In experiments on unstrained CrTaO4 (alloy, P42/mnm), the band gap is 2.82 eV (UV-vis diffuse reflectance).
Task: estimate the mBJ result for tetragonal chromium tantalate (CrTaO4) (I4_1md) (+3% biaxial strain in the (001) plane).
Answer: calculated band gap 2.7 eV